DFT results

crystal	space group	system	method	remark	ω_max(Γ) [cm-1]	measured
HfGeO4	P-4m2	-	PBE	without LO-TO splitting	717	-
SnGe	Pmma	strained +1.5% in shear between [100] and [010]	PBE	without LO-TO splitting	219	-
Fe3Co2Ni	P4/mmm	-	EAM (force field)	without LO-TO splitting	282	-
CsCl-type RuSi	Pm-3m	-	PBE	without LO-TO splitting	219	-
GaAl2Sb3	P3m1	+2.4% axial strain in the [0001] direction	PET-OMAD-S (machine-learned potential)	without LO-TO splitting	309	-
low cristobalite (SiO2)	-	-	PBEsol	without LO-TO splitting	1185	highest zone-centre phonon 1196 cm⁻¹ (powder, infrared spectroscopy)
HfOs	Pm-3m	-	PBEsol	without LO-TO splitting	156	-
Sc5AlN6	C2/m	-	MACE-MPA-0 (machine-learned potential)	without LO-TO splitting	648	-